Janus SnSeS (P3m1) | r2SCAN+rVV10 | calculated electronic band gap: 1.20 eV; vs experiment: SnSeS (alloy, P-3m1): band gap 1.59 eV (nanostructure, diffuse reflectance)
TlCu2I3 (Cmcm) | r²SCAN | mean atomic volume: 32.7 Å³/atom
LiPN2 (I-42d) | r²SCAN | calculated electronic band gap: 4.35 eV
KTiAs (P4/nmm), double counting: fixed, kelvin: 600 | PBEsol+DMFT at 600 K with a fixed double counting, paramagnetic | energy gap from paramagnetic DMFT: 0.0 eV | DFT+DMFT mass enhancement factor: 1.3 | Sommerfeld parameter γ per f.u. in dynamical mean-field theory (DMFT): 7.1 mJ/(mol K²) | maximum single-axis long-lived local moment of the paramagnetic phase from DMFT: 0.3 μ_B | largest equal-time local moment ⟨m_z²⟩^(1/2) from dynamical mean-field theory (DMFT): 1.64 μ_B
Ca2MgMn2As2O2 (I4/mmm) | r²SCAN | formation energy: -1.84 eV per atom
Zr2Ir6B (Fm-3m) | GGA-PBEsol | net magnetic moment μ: 0.00 μ_B/atom
IrPS (Pca21) | r2SCAN+rVV10 | formation energy: -0.90 eV per atom
α-Fe2O3 | r²SCAN | largest site-resolved magnetic moment: 3.93 μ_B | μ_0M: 2.26 T; vs experiment: ordered moment 4.9 μB (hematite, for Fe, bulk), saturation magnetisation 0.00276 T (hematite, weak net moment of antiferromagnet)